Al2BAs3 (I-4m2), -0.5% biaxial strain in the (110) plane; HSE06; computed Eg: 1.45 eV
rocksalt BaS, at 1.5 GPa; LDA; Poisson's ratio (Hill): 0.287; longitudinal sound velocity vl (polycrystalline): 4.535 km s⁻¹; aggregate shear-wave velocity VS: 2.478 km s⁻¹; elastic-constant Debye temperature TD: 264.3 K
NbMoN (P3m1); GGA-PBEsol; formation energy from the elements: -0.58 eV/atom
Zr2TaNbN4 (P-6m2); MACE-MPA-0 (machine-learned potential) (remark: without LO-TO splitting); top zone-centre optical mode: 623 cm⁻¹
TaTiC2 (P4/mmm); GGA-PBE; atomic volume: 10.6 Å³ per atom
MgAgBi (F-43m); LDA; density of states N(E) averaged over approximately EF ± 0.4 eV: 0.224 states/eV per atom
TiWN (P3m1); PET-OMat-S (machine-learned potential); formation energy from the elements: -0.81 eV/atom
CsCl-type NiAl; vdW-DF-C09; density of states N(E) averaged over approximately EF ± 0.4 eV: 0.447 states/eV per atom
monoclinic ZrO2; PET-OMAD-S (machine-learned potential); atomic volume: 11.6 Å³ per atom [experiment: volume 11.88 Å³/atom (diffraction)]
Cr3Si-type V3Au; GGA-PBEsol; density: 10.47 g/cm^3; mean nearest-neighbour distance: 2.474 angstrom; lattice parameter along the a axis: 4.805 angstrom; mean distance between the vanadium site and the 14 closest atoms: 2.792 angstrom [experiment: a = 4.88 Å (A15)]
L12 Pt3Sn (Pm-3m), +2% biaxial strain in the (001) plane; r²SCAN; basal-plane ρλ: 37.50 10⁻¹⁶ Ω m²; out-of-plane (c-axis) ρλ product: 28.23 10⁻¹⁶ Ω m²; strain energy: 9.088 meV per atom; mean biaxial stress (tension positive): 4.278 GPa
Cd2ZnGe (F-43m); r²SCAN; lowest Γ-point phonon frequency excluding acoustic modes (imaginary reported as negative): 32.35 cm⁻¹